YP$_2$O$_6$F (Cmcm) was studied in hybrid DFT (HSE06), where its calculated least direct gap equals 7.45 eV. KBi$_2$SbO$_6$ (R3) was studied in hybrid DFT (HSE06), where its calculated least direct gap equals 4.05 eV. Within r2SCAN+D4, the mercury niobium vanadium oxide HgNbVO$_6$ (Cm) is found to have a calculated least direct gap of 2.23 eV. BaZnAsH (P4/nmm) was studied in hybrid DFT (HSE06), where its calculated least direct gap equals 0.94 eV. Within hybrid DFT (HSE06), the indium gallium aluminum oxide In$_2$GaAlO$_6$ (P$\bar{6}$m2) is found to have a calculated least direct gap of 3.90 eV, a density of 6.29 g/cm³ and an energy above competing phases of 21 meV/atom. Within hybrid DFT (HSE06), the thallium silver aluminum selenide TlAg$_2$AlSe$_4$ (I$\bar{4}$) is found to have a calculated least direct gap of 1.02 eV. the zinc beryllium selenide ZnBe$_2$Se$_3$ (Imm2) was studied in hybrid DFT (HSE06), where its calculated least direct gap equals 3.57 eV, its density equals 4.69 g/cm³ and its energy above competing phases equals 19 meV/atom. Within hybrid DFT (HSE06), the barium copper scandium sulfide BaCuScS$_3$ (Cmcm) is found to have a calculated least direct gap of 2.04 eV, a density of 4.43 g/cm³ and an energy above competing phases of -60 meV/atom. In experiments on BaCuScS3 (Cmcm), the optical gap is 2.06 eV (at an unstated temperature, by diffuse reflectance, on a powder).